Simulation summary

[PW91] WMo [Pmmm]: DOS near E_F (about ±0.2 eV) = 0.528 states/eV per atom
[MACE-MPA-0 (machine-learned potential)] tetragonal ZrTiN2 [P4/mmm], Pb on the Ti site, substituted fraction x = 1/8: substitutional energy = 6.18 eV
[HSE] zinc-blende AlP [F-43m]: calculated minimum direct band gap = 4.216 eV; vs experiment: smallest direct gap = 3.62 eV (experimental value from Madelung's handbook)
[HSE06@PBE] L-SbOF [Pnma], neutral Sb-site vacancy, supercell of 24 atoms (remark: doubtful): calculated maximum gap around the Fermi energy = 1.463 eV